DFT results

Experiment gives Ga2PAs (alloy, F-43m) a band gap of 2.0 eV (300 K). When CuAu-ordered Ga2PAs [P-4m2] is calculated with GW (G0W0 from PBE), the calculated band gap is 1.3 eV.
When Nb2VW3 [Cmmm] is calculated with DFT (PBEsol), the calculated band gap is 0.0 eV.
In experiments on SiO2 (quartz, P3121), the band gap is 9.3 eV (single crystal, 298 K, indirect). When fluorite-type SiO2 is calculated with GW (G0W0 from PBE), the calculated band gap is 3.3 eV.
When SnTe2O6 [Pa-3] is calculated with HSE06@PBE, the calculated band gap is 5.3 eV.
When RhAl [P3m1] is calculated with DFT-LDA, the calculated band gap is 0.0 eV.
When AgLiTaNbO6 [R3] (lattice fixed to that of NaLiTaNbO6) is calculated with DFT-LDA, the calculated band gap is 1.9 eV.
When KAsO2 [Pbcm] is calculated with PW91, the calculated band gap is 3.7 eV.
We ran DFT-LDA on Ru2RhCo [P2/m] (+1.12% shear deformation between [100] and [010]) and found that its calculated band gap is 0.0 eV.
When InGa2AlAs4 [Cm] (under uniaxial strain of -1.5% in the [001] direction) is calculated with DFT (PBE), the calculated band gap is 0.6 eV.
When IrCu3 [C2/m] is calculated with DFT (PBEsol), the calculated band gap is 0.0 eV.
We ran DFT (PBEsol) on NaYIr5Cu5 [Cmm2] (lattice fixed to that of NaYIr5Au5) and found that its calculated band gap is 0.0 eV.
We ran HSEsol on Al2PAs [R3m] and found that its calculated band gap is 2.0 eV.
We ran DFT (PBE) on HfCrN2 [P-3m1] (lattice fixed to that of HfMoN2) and found that its calculated band gap is 0.0 eV.
We ran rSCAN on Nb2As3 [C2/m] and found that its calculated band gap is 0.0 eV.
When CoNiAl2 [Pmn21] is calculated with r2SCAN+rVV10, the calculated band gap is 0.0 eV.
When a sheet of W2S3Se (uniaxial strain of +1.5% parallel to the shortest primitive vector) is calculated with DFT (PBEsol), the calculated band gap is 1.8 eV.